First-principles data

At the HSE level, a (001)-oriented surface of BiRuPb2O6 (P21/c) (4.2 Å thick) (remark: not the ground state) shows a surface energy σ of 0.73 J/m².

At the r²SCAN level, Al12RhIr3 (Imm2) shows a density of states N(E) averaged over approximately E_F ± 0.4 eV of 0.192 states/eV per atom and a ΔH_mix relative to IrAl3 (P63/mmc) and RhAl3 (P63/mmc) of 2.190 meV atom⁻¹.

According to HISS, a (110)-oriented surface of HfFe2F8 (I-42m) (10.4 Å thick) has a VBM depth below vacuum of 8.34 eV.

According to PBEsol+SOC, a (001) film of CoNi2Al2 (about 7 Å thick (on the ordered crystal's own axes), with Ag for the outermost Ni) has a calculated energy gap of 0.00 eV.

At the PET-MAD-S 1.6+D3(BJ) (machine-learned potential) level, ZnNaRbS2 (C2/c) shows a mean atomic volume of 24.8 A^3/atom.

At the r2SCAN0 level, SnPt4Ge3Se4 (P1) shows a calculated energy gap of 1.68 eV.

At the rev-vdW-DF2 level, the point defect Pd_Ge in trigonal GST-147 (substitution level 1/4) shows a substitution energy E_sub of 0.47 eV.

At the DFT-LDA level, the neutral point defect Cu_Co in CuCo4Ta (F-43m) (24-atom supercell) shows a density of states N(E) averaged over approximately E_F ± 0.4 eV of 1.310 states/eV per atom, a spin polarization around the Fermi energy of -29.02 %, a net magnetic moment of the simulation cell (spin only) of 6.642 Bohr magnetons and a maximum atom-resolved spin moment of 0.543 Bohr magnetons.

According to r2SCAN+rVV10, the point defect Se_As (next to 3 Al and 1 In) in Al3In5As2Sb6 (Pm) (substitution level 1/4) (remark: doubtful) has a substitution energy E_sub of 0.19 eV.

At the r²SCAN level, CoMn (Pmma) shows a density of states N(E) averaged over approximately E_F ± 0.2 eV of 0.827 states/eV per atom and a mean Fermi speed of 3.136 10⁵ m/s.

At the MACE-MPA-0 (machine-learned potential) level, TaSr2O4 (I4/mmm) shows an incompressibility of 127 GPa.

At the GGA-PBEsol level, a (100)-oriented surface of CrHfSi (Pnma) (13.3 Å thick) shows a surface energy σ of 3.12 J/m².

According to r²SCAN, a neutral Mn vacancy in Nb2Mn3Ir (P63/mmc) (36-atom cell) (remark: doubtful: the moment doesn't fit the electron count, so bands are partly filled on this k-mesh) has a net magnetic moment of the simulation cell (spin only) of 14.14 Bohr magnetons and a maximum atom-resolved spin moment of 2.829 Bohr magnetons.

At the optB88-vdW level, a (110)-oriented surface of AuZr2B2 (Cmmm) (12.2 Å thick) (remark: doubtful: it includes the strain energy of another functional's geometry) shows a surface energy σ of 2.60 J/m².

At the HSE level, Bi2EuO4Cl (P4/mmm) shows a maximum atom-resolved spin moment of 5.909 Bohr magnetons.

According to GGA-PBEsol, the (110) surface of BaSr2CrF8 (P-1) (7.1 Å film) has a conduction band minimum below the vacuum level of 2.44 eV.

At the r²SCAN level, Sc2Sb2SeS (P4mm) shows a mass per unit volume of 5.469 g/cc, a nearest-neighbor distance averaged over all atoms of 2.709 Å, a S–neighbour distance averaged over the 5 closest atoms of 2.854 Å and a Se–neighbour distance averaged over the 5 closest atoms of 2.856 Å.

At the MS-PBEl level, a two-dimensional structure of ZnSnS2 (Cm) (layer count 2) (remark: doubtful) shows a conduction band minimum below the vacuum level of 3.95 eV.

According to GGA-PBEsol, the point defect Ti_Sc in Cu2ScSi2 (I4/mmm) (substitution level 1/5) has a substitution energy E_sub of 1.15 eV.

Experiment gives Sr2YTaO6 (P21/c) an optical gap of 4.7 eV (at room temperature, from the onset of optical absorption). At the HISS+SOC level, double perovskite strontium yttrium tantalate shows a calculated energy gap of 6.31 eV.

At the rVV10 level, a sheet of Nb2MoSe6 (C2/m) (1 layer) shows a WF of 5.40 eV.

When PdFe3 (Pm-3m) is measured, a = 3.818 Å (diffraction). At the GGA-PBEsol level, L12-ordered PdFe3 shows a unit cell dimension a of 3.667 Å, a mass per unit volume of 9.229 g/cc, a nearest-neighbor distance averaged over all atoms of 2.593 Å and a Pd–neighbour distance averaged over the 12 closest atoms of 2.593 Å.

According to GGA-PBEsol, Ga2Zn2SrBa2 (R-3m) has a density of states N(E) averaged over approximately E_F ± 0.4 eV of 0.858 states/eV per atom.

According to SG4, a (100)-oriented surface of YAsO (Imm2) (7.8 Å thick) has a density of states N(E) averaged over approximately E_F ± 0.2 eV of 0.116 states/eV per atom.